Simulation summary

At the GW (G0W0 from PBE) level, Sc2AlN3 (P-3m1, #164) shows a computed band gap of 1.39 eV.

According to PBE, Ti2ZnN2 (P4mm, #99) (at 10 GPa) has a volume of 13.9 Å³/atom.

According to PBEsol, Ca3GeAs (Pm-3m, #221) has a volume of 32.2 Å³/atom.

As measured, ZrGeO4 (I41/a) has a volume of 10.41 Å³/atom (diffraction). At the PBEsol level, ZrGeO4 (P4/nbm, #125) shows a volume of 10.2 Å³/atom.

Measurements on SnS (Pnma) find a longitudinal speed of sound of 3715 m/s (ultrasonic pulse echo) and a transverse speed of sound of 1701 m/s, or 1.701 km/s (ultrasonic pulse echo). Measurements on SnS (orthorhombic, Pnma) find a Debye temperature of 270 K (80 K). According to RPBE, NaCl-type SnS has a longitudinal speed of sound in a polycrystal of 4.292 km/s, a transverse speed of sound in a polycrystal of 2.474 km/s and an elastic Debye temperature of 276.8 K.

According to PBE+D3(BJ), ZrCl3 (P63/mcm, #193) (+2% biaxial strain in the (11-20) plane) has an energy relative to the unstrained cell of 3.482 meV/atom and a mean in-plane stress, positive in tension of 1.129 GPa.

At the PBEsol level, LaPtNiSi2 (I4mm, #107) shows a lattice constant a of 4.169 Å, a lattice constant c of 9.804 Å, a density of 8.746 g/cm³ and a mean distance to the nearest neighbour of 2.513 Å.

According to TPSS, a 2D slab of InS has an ionization potential of 6.47 eV.

At the PBE+D3(BJ) level, 3R-NbS2 (remark: doubtful) shows a resistivity times mean free path, ρλ (along c) of 74.34 10⁻¹⁶ Ω m².

At the PBEsol level, Sc2YN3 (P-3m1, #164) shows a volume of 12.2 Å³/atom.

According to PBE, CsCl-type LiPd has a density of states within about 0.2 eV of the Fermi level of 0.333 states/eV per atom.

At the PET-OMAD-S (machine-learned potential) level, KLiTe2 (P63/mmc) (at 2 GPa) shows a lowest optical phonon at the zone centre (negative if imaginary) of -28.48 cm⁻¹.

At the PBEsol level, SrCa (R-3m, #166) shows a bulk modulus of 14 GPa.

At the PBE level, ZrNi4Ag (F-43m) (on the lattice of ZrNi4Zn) shows a density of states within about 0.2 eV of the Fermi level of 0.628 states/eV per atom.

According to LDA, Pd2AgRu (Fm-3m, #225) has a magnetic moment of 0.54 μB/atom.

According to PET-OMat-S (machine-learned potential), InGaPSb (P3m1, #156) (remark: without LO-TO splitting) has a highest zone-center phonon of 292 cm-1.

At the r²SCAN level, K3Au3Bi2 (P-6m2, #187) shows a density of states within about 0.2 eV of the Fermi level of 0.305 states/eV per atom.

According to PBEsol, YbGeP2 (P3m1, #156) (at 2 GPa) has a volume of 22.0 Å³/atom.

Experimentally, unstrained GaAs (F-43m) has a highest zone-centre phonon of 268.2 cm⁻¹ (far-infrared ellipsometry). At the Tersoff (force field) level, GaAs (+4.5% shear strain between [110] and [001]) (remark: without LO-TO splitting) shows a highest zone-center phonon of 350 cm-1.

According to r²SCAN, RhCo4Ag (P-6) has a density of states within about 0.2 eV of the Fermi level of 0.731 states/eV per atom, a spin polarisation near the Fermi level of -60.60 % and a largest spin moment on one atom of 2.042 μB.

According to MACE-MPA-0 (machine-learned potential), InGa3N4 (Cm, #8) has a shear modulus (Hill average) of 84.06 GPa, a Young's modulus (Hill average) of 210.4 GPa, a Poisson's ratio (Hill average) of 0.252, a Vickers hardness (empirical estimate) of 12.69 GPa, a longitudinal speed of sound in a polycrystal of 6.369 km/s and a transverse speed of sound in a polycrystal of 3.670 km/s.

According to PBE, CoNiAl2 (Cmmm, #65) (+0.5% biaxial strain in the (001) plane) has a density of states within about 0.2 eV of the Fermi level of 0.643 states/eV per atom, an energy relative to the unstrained cell of 0.296 meV/atom and a mean in-plane stress, positive in tension of 1.041 GPa.

In experiments on TiNiGe (Pnma), a = 6.244, b = 3.747, c = 7.147 Å (powder, experimental cell quoted from ICSD 53862, on the paper's own axes) and the density is 7.11 g/cm³ (NiTiSi type, 293 K, X-ray density, X-ray diffraction). At the PBEsol level, TiNiGe (Pnma, #62) shows a lattice constant a of 6.179 Å, a lattice constant b of 3.712 Å, a lattice constant c of 7.075 Å, a density of 7.336 g/cm³, a mean distance to the nearest neighbour of 2.425 Å and a shortest distance from Ni to its first shell of neighbours of 2.343 Å.

At the PET-OMAD-S (machine-learned potential) level, GaAl5N5P (P3m1, #156) shows a volume of 11.8 Å³/atom.

At the Stillinger-Weber (force field) level, CdHgSeTe (R3m, #160) (+1% biaxial strain in the (0001) plane) shows an energy relative to the unstrained cell of 1.601 meV/atom and a mean in-plane stress, positive in tension of 0.827 GPa.

At the AM05 level, L12 Ni3Ge (Pm-3m, #221) (at 4 GPa) shows a volume of 10.8 Å³/atom.

At the LDA level, GeSi7 (Pmm2) shows a bulk modulus of 94 GPa.

According to SevenNet-l3i5 (machine-learned potential), SrBaZr2O6 (Pmm2, #25) (remark: without LO-TO splitting) has a highest zone-center phonon of 720 cm-1.

At the HSE06 level, Mn4P (Pm-3m, #221) (remark: not the ground state) shows a magnetic moment of 3.07 μB/atom.

At the MACE-MPA-0 (machine-learned potential) level, ZnSn5O6 (Cm) shows a volume of 19.4 Å³/atom.

When unstrained ZnO (P63mc) is measured, a = 3.252, c = 5.203 Å. When unstrained ZnO (zincite, P63mc) is measured, the density is 5.67 g/cm³. At the PBE level, ZnO (+0.8% uniaxial strain along [1-100]) shows a lattice constant a of 3.296 Å, a lattice constant c of 5.283 Å, a density of 5.468 g/cm³, a mean distance to the nearest neighbour of 2.000 Å, a shortest distance from Zn to its first shell of neighbours of 2.000 Å and a longest distance from Zn to its first shell of neighbours of 2.008 Å.

According to PET-OMat-S (machine-learned potential), YSc2InN4 (I-4m2, #119) has a bulk modulus of 166 GPa.